v2-sregTM gives TiTaO4 (space group No. 13) a D(E) averaged from about 0.4 eV below to about 0.4 eV above E_F of 0.326 states/eV per atom, a spin polarisation near the Fermi level of 82.82 % and a highest spin magnetic moment among all atomic sites of 0.780 Bohr magnetons.
HSE predicts that Ti6IrCo (space group No. 139) has a computed E_gap of 0.00 eV.
BLYP predicts that the (100) surface of TiIr2Ga (space group I4/mmm) (8.1 Å film) has a work function of 4.14 eV.
r²SCAN gives tetragonal silicon(IV) sulfide an enthalpy of formation of -0.76 eV/atom. When SiS2 (Ibam) is measured, the formation enthalpy is -250.6 kJ/mol (298 K).
MACE-MPA-0 (machine-learned potential) gives CsNaCd2Sb2 (space group No. 164) an enthalpy of formation of -0.38 eV/atom.
GGA-PBEsol gives BaSi2 (barium silicide) (space group No. 12) an atomic volume of 24.5 Å^3/atom. In the lab, BaSi2 (P-3m1) shows a volume of 25.20 Å³/atom (diffraction).
HSE12 gives a slab model of the (10-11) surface of SrO (strontium monoxide) (thickness ≈ 15 Å, S substituted for the outermost O) an ionization potential of 7.33 eV.
MACE-MPA-0 (machine-learned potential) predicts that an As_Ge center (7-fold site) in Pt3Ge2 (space group No. 63) (1 in every 12 substituted) has a substitution energy of 0.57 eV.
DFT-LDA predicts that the (11-20) surface plane of Mg2Cd3S4Se (space group No. 160) (d_slab = 6.2 Å) has an EA of 3.77 eV.
DFT-LDA predicts that the (110) surface plane of Ag2Cu7 (space group No. 71) (d_slab = 4.2 Å) (remark: doubtful) has a D(E) averaged from about 0.2 eV below to about 0.2 eV above E_F of 0.324 states/eV per atom.
TM gives a Va_Ga⁰ center (site 6 of 8) in a sheet of Ga4Te2SeS (32 atoms per supercell) (remark: doubtful) a net μ_spin per cell of 0.333 Bohr magnetons and a highest spin magnetic moment among all atomic sites of 0.075 Bohr magnetons.
HSE predicts that a Ti_W center in CaWO4 (calcium wolframate) (space group No. 15) (1 in every 4 substituted) has a computed max. energy gap near E_F of 3.310 eV, a computed energy gap between occupied and unoccupied states of 1.544 eV, a net μ_spin per cell of 2 Bohr magnetons and a highest spin magnetic moment among all atomic sites of 0.758 Bohr magnetons.
HISS+SOC predicts that the (10-10) surface plane of KRhSe2 (space group No. 164) (d_slab = 16.5 Å) has a computed minimum direct band gap of 1.855 eV.
r²SCAN+rVV10 predicts that an atomically thin sheet of 1T-tantalum carbosulfide (thickness 1 layer) has a cleavage energy E_cl of 0.38 J m⁻².
r²SCAN+SOC predicts that the (110) surface plane of RhPt (space group No. 129) (d_slab = 7.7 Å) (remark: doubtful: it includes the strain energy of another functional's geometry) has a surface formation energy of 2.36 J m⁻².
PET-OMat-S (machine-learned potential) gives AgAl (space group No. 59) an atomic volume of 16.8 Å^3/atom. Experiment gives AgAl (R-3m) a volume of 17.18 Å³/atom (diffraction).
r²SCAN predicts that a Co_Al center in Y3AlN (space group No. 221) (1 in every 7 substituted) has a substitution energy of 1.90 eV.
DFT-LDA predicts that ScPt2Zn (space group No. 119) has a D(E) averaged from about 0.4 eV below to about 0.4 eV above E_F of 0.337 states/eV per atom.
HSE predicts that a Pt_Cu center in ScCuGa2 (space group No. 63) (1 in every 8 substituted) (remark: doubtful: it includes the strain energy of another functional's geometry) has a substitution energy of -2.08 eV.
SevenNet-0 (machine-learned potential) predicts that Ag3SbO4 (space group No. 91) has an atomic volume of 14.6 Å^3/atom.
GGA-PBEsol predicts that the (110) surface plane of MgYPt2 (space group No. 123) (d_slab = 7.3 Å) has a surface formation energy of 1.15 J m⁻².
HSE gives Y2Ir4NiGa3 (space group C222) (remark: doubtful: it relaxed to a cell whose proportions differ from the given one's by over 8%) a D(E) averaged from about 0.4 eV below to about 0.4 eV above E_F of 0.417 states/eV per atom.
r²SCAN gives a Va_Mo⁰ center (site 1 of 2) in Nb2Mo3N5 (space group No. 187) (40 atoms per supercell) a D(E) averaged from about 0.4 eV below to about 0.4 eV above E_F of 0.364 states/eV per atom.
r²SCAN gives CdMg4ZnTe6 (space group Cm) a m_h* (harmonic average over directions) of 0.517 mₑ and an excess enthalpy over a mechanical mixture of Cm CdZn5Te6 and Cm CdMg5Te6 of 8.537 meV atom⁻¹.